DFT results

WS [P-6m2, hexagonal] by GGA-PBEsol -> N(E) within ~0.2 eV of EF 0.831 states/eV per atom, mean Fermi speed 5.945 10⁵ m/s
Hf4W2BN [P-3m1, trigonal] by revPBE -> N(E) within ~0.2 eV of EF 1.027 states/eV per atom
ordered Ga0.5Al0.5As0.5Sb0.5 [P3m1, trigonal], biaxial ε∥ = +1.6%, (0001) plane by DFT-LDA (remark: without LO-TO splitting) -> highest-frequency Γ mode without LO–TO splitting 318 cm-1
Ga2LuAlO6 [R3, rhombohedral] by r2SCAN meta-GGA -> computed bandgap 4.0 eV
SnWS4 [P2/m, monoclinic] by rev-vdW-DF2 -> B0 41 GPa
NaMnSn2F11 [C2/m, monoclinic] by PBE+U -> magnetic moment 0.3 μB/atom
Cd3SeTe2 [C222, orthorhombic], biaxial ε∥ = -4.5%, (100) plane by GGA-PBE -> N(E) within ~0.2 eV of EF 0.008 states/eV per atom, energy relative to the unstrained structure 25.64 meV atom⁻¹, average in-plane stress (tensile positive) -2.970 GPa
Mo [Im-3m] by rSCAN -> volume per atom 16 Å3/atom; vs expt.: volume = 15.58 Å³/atom (diffraction)
Co3PtSi4 [R3, rhombohedral] by GFN1-xTB (tight binding) -> B0 147 GPa
Y2GeSnO7 [Cm], -1.5% biaxial strain in the (010) plane by GGA-PBE -> distance from germanium to the furthest atom in its first coordination sphere 1.818 Å, strain perpendicular to the (010) plane 1.757 %
Pb3TiF10 [Pmmm] by DFT-LDA -> volume per atom 13 Å3/atom
ordered W0.5Mo0.5SeTe [P-6m2, hexagonal], biaxial ε∥ = +0.5%, (0001) plane by HSE06@PBE (remark: doubtful: the step to a band edge, which was taken from another method's bands, may not hold here) -> computed minimum vertical band gap 1.249 eV
TaRuC2 [P-6m2, hexagonal], at 3 gigapascals by PET-OMat-S (machine-learned potential) -> volume per atom 10 Å3/atom
CsCl-type CsAu, [110] axis strained uniaxially by -2% by GGA-PBE -> ρ 6.619 g/cm³, mean distance to the closest neighbouring atom 3.743 Å, shortest center-to-vertex distance in the Cs coordination polyhedron 3.743 Å, distance from cesium to the furthest atom in its first coordination sphere 3.806 Å, mean ε_trans 0.538 %; vs expt.: unstrained CsAu (CsCl type, Pm-3m): density = 7.065 g/cm³
SnGeSi2O8 [Pm], -1.5% biaxial strain in the (100) plane by HSE06@PBE -> computed minimum vertical band gap 4.537 eV
NaBiHfTiO6 [F-43m, cubic] by HSE03 -> computed bandgap 2.3 eV
ordered CoGe0.25Si0.75 [R3, rhombohedral], [1-100] axis strained uniaxially by -1% by GFN1-xTB (tight binding) -> energy relative to the unstrained structure 0.713 meV atom⁻¹, tension-positive uniaxial stress -1.987 GPa
bracewellite (HCrO2) by r2SCAN meta-GGA -> volume per atom 8 Å3/atom; vs expt.: HCrO2 (Pmn21): volume = 7.82 Å³/atom (diffraction)
orthorhombic BaTiO3 by SevenNet-l3i5 (machine-learned potential) -> wavenumber of the lowest-lying optical phonon at the Brillouin zone centre (negative if imaginary) 13.94 cm-1
Cu3Zn2 [R-3m, rhombohedral], biaxial ε∥ = +1.5%, (0001) plane by GGA-PBE -> energy relative to the unstrained structure 3.077 meV atom⁻¹, average in-plane stress (tensile positive) 2.425 GPa
TaSbS5 [P2/m] by MACE-MPA-0 (machine-learned potential) (remark: without LO-TO splitting) -> highest-frequency Γ mode without LO–TO splitting 395 cm-1
ordered CsCuCl1.5Br1.5 [Cm, monoclinic] by GGA-PBEsol (remark: doubtful) -> magnetic moment 0.2 μB/atom
SrRuO3 [I4/mcm], +2% uniaxial strain along [001] by GGA-PBE -> volume per atom 13 Å3/atom; vs expt.: unstrained SrRuO3 (Pnma): volume = 12.08 Å³/atom (diffraction)
HfSnS2Se2, 2D sheet, εyy = +2%, other strain components zero, y in-plane and ⊥ shortest lattice vector by HSE06 hybrid DFT -> computed minimum vertical band gap 1.218 eV